First-principles data

formula  symmetry  case  method  remark  result  expt.
YInSe3  P21/m  -  HSE06  doubtful: it includes the strain energy of another functional's geometry  formation energy -1.4 eV/atom  -
BeZn3Se4  I-42m  -  r²SCAN  -  atomic volume 21 Å^3/atom  -
Nb2IrZn  P4/mmm  -  SevenNet-0 (machine-learned potential)  doubtful: it relaxed to a cell whose proportions differ from the given one's by over 8%  formation energy -0.2 eV/atom  -
wurtzite GaAs  P63mc  -3% biaxial strain in the (11-20) plane  HSE06  -  lowest Γ-point phonon frequency excluding acoustic modes (imaginary reported as negative) 53.35 cm-1  -
ZrSi2CGe2  Imm2  -  r²SCAN+rVV10  doubtful  average DOS within approximately ±0.2 eV of the Fermi level 0.338 states/eV per atom  -
MgAsTe  Pmn2_1  -  SG4  doubtful: it relaxed to a cell whose proportions differ from the given one's by over 8%  average DOS within approximately ±0.2 eV of the Fermi level 0.252 states/eV per atom  -
CaAl3Au4  P4/mmm  -  r²SCAN  -  density ρ 10.60 g/cm³; average nearest-neighbour interatomic distance 2.793 Å; a-axis lattice constant 4.544 Å; c lattice constant 6.893 Å; avg. 1NN shell distance (Al site) 2.910 Å  -
AgLaCu  P4/nmm  -  optB88-vdW  -  atomic volume 23 Å^3/atom  -
NaLiSrBr4  Cm  pressurized to 1 GPa  HSE06  -  computed band-gap energy 5.5 eV  -
SrPdAl3  I4mm  +3.38% shear strain between [001] and [110]  vdW-DF3-opt1  -  average DOS within approximately ±0.2 eV of the Fermi level 0.458 states/eV per atom; energy difference ΔE with respect to the unstrained lattice 2.841 meV atom⁻¹; shearing stress 1.329 GPa  -
CaF2-type nickel disilicide  -  (111) in-plane biaxial strain of +1.2%  r²SCAN  -  lowest Γ-point phonon frequency excluding acoustic modes (imaginary reported as negative) 301.2 cm-1; 300 K lattice-scattering resistivity in the basal plane 11.16 uOhm cm; phonon resistivity ρ_ph parallel to c at T = 300 K 11.70 uOhm cm; EPC constant λ 0.265; electron mean free path λ (300 K) 13.91 nm  unstrained NiSi2 (Fm-3m): resistivity 50 μΩ cm (approximate value, silicide formed at 750 C), resistivity 50 μΩ cm (295 K)
AlNbO4  Pnc2  +1.6% uniaxial strain along [100]  HSE06  -  a-axis lattice constant 4.885 Å; cell length b 4.558 Å; c lattice constant 5.444 Å; density ρ 5.037 g/cm³; average nearest-neighbour interatomic distance 1.893 Å; d_min(Al–first shell) 1.858 Å  -
B20 nickel monosilicide  -  +2.4% [111] uniaxial strain  PET-OMat-S (machine-learned potential)  -  atomic volume 11 Å^3/atom  unstrained NiSi (Pnma): volume 12.15 Å³/atom (diffraction)
lithium sodium sulfate (NaLiSO4)  I-4  -  TASK  -  electron band mass 0.67 mₑ  -
HgGaSbTe  R3m  -  PET-MAD-S 1.6 (machine-learned potential)  -  elastic modulus C44 17.83 GPa; Poisson's ratio (Voigt–Reuss–Hill average) 0.307; longitudinal wave velocity of the polycrystalline aggregate 3.198 km s⁻¹; polycrystalline transverse sound velocity 1.686 km s⁻¹; Debye temperature (elastic) 176.7 K  -
copper(I) oxide (Cu2O)  Cmcm  -  HSEsol  -  atomic volume 13 Å^3/atom  Cu2O (Pn-3m): volume 12.96 Å³/atom (diffraction)